formula & symmetry & case & method & remark & result & measured \\
\hline
ordered PbZr$_{0.5}$Ti$_{0.5}$O$_{3}$ & I4mm & Ta at the Zr position (Ta$_{Zr}$), 1 out of 4 & r2SCAN & doubtful: the moment doesn't fit the electron count, so bands are partly filled on this k-mesh & calculated widest gap near the Fermi level 2.352 eV; calculated gap between filled and empty levels 0.000 eV & - \\
chalcopyrite copper thiogallate & I$\bar{4}$2d & neutral vacant Cu site (Va$_{Cu}$), periodic cell with 32 atoms & vdW-DF-C09 & doubtful & calculated widest gap near the Fermi level 1.218 eV & CuGaS2 (I-42d): band gap 2.53 eV (with an exciton binding energy of 29 meV added, extrapolated to 0 K, by photoluminescence, on a single crystal) \\